Computed values

Within PET-OMAD-S (machine-learned potential), rhombohedral PbSnSSe (R3m) is found to have a V/N of 26.0 Å3/atom.
A neutral H vacancy in HCdOCl (P63mc) (32-atom cell, from the pure elements) was studied in MACE-MPA-0 (machine-learned potential), where its ΔE_f equals 2.52 eV.
Sr2WCrO6 (P4/mmm) was studied in PBE, where its computed E_gap equals 0.00 eV.
rhombohedral ZnSiSb2 (R3m) was studied in PBE, where its computed E_gap equals 0.00 eV.
Within LDA, trigonal Ag2F(10-10) (P-3m1) (5.0 Å film) is found to have a surface energy γ of 0.78 J m-2.
orthorhombic Al2GaAs3(010) (Imm2) (12.2 Å film) was studied in HSE06@PBE, where its computed E_g (direct) equals 2.272 eV.
Substitutional bromine on the selenium site (site 1 of 4) in monoclinic MoSeTe (Pm) (1 in 8) was studied in LDA, where its density of states within about 0.4 eV of the Fermi energy equals 0.339 states/eV per atom.
tetragonal SrCu2As2(101) (I4/mmm) (3.9 Å film) was studied in PBEsol, where its computed E_gap equals 0.00 eV. In experiments on bulk SrCu2As2 (I4/mmm), the band gap is 0 eV (a metal, no gap).
Substitutional gallium on the cobalt site (8-fold site) in tetragonal Fe3Co5Pt2 (P4/mmm) (1 in 20) was studied in PBE, where its a equals 2.797 Å, its c-axis lattice parameter equals 15.79 Å, its average distance from the dopant site to its 8 nearest neighbors equals 2.505 Å and its ΔV_atom/V_atom equals 0.440 %.
Within PBE, the (110) surface of Ni2GeSi (Pmm2) (6.8 Å film) (remark: doubtful: it includes the strain energy of another functional's geometry) is found to have a surface energy γ of 0.87 J m-2.
Within SevenNet-l3i5 (machine-learned potential), substitutional sulfur on the nitrogen site in rhombohedral Ti4C3N (R-3m) (1 in 4) is found to have an energy of substitution of 1.59 eV.
The (11-20) surface of TiSiC2 (P63mc) (4.8 Å film) was studied in optB88-vdW (remark: doubtful: the gap is so narrow that the bands may be crossed or inverted), where its computed E_gap equals 0.11 eV.
Within SevenNet-l3i5 (machine-learned potential), In2Hf2O7 (C2/m) (remark: doubtful: the cell is unstable against strain in DFT) is found to have a B_0 of 107 GPa.
monoclinic W3S5Se (Cm) was studied in r2SCAN+D3(BJ), where its direction-averaged hole mass m_h (harmonic mean) equals 0.673 m₀.
A slab cut parallel to the (101) plane of Th2Al (about 9 Å thick, with Ga for the outermost Al) was studied in r2SCAN, where its work function Φ equals 3.12 eV.
rhombohedral InAlAsSb(11-20) (R3m) (8.6 Å film) was studied in PBEsol, where its surface energy γ equals 0.44 J m-2.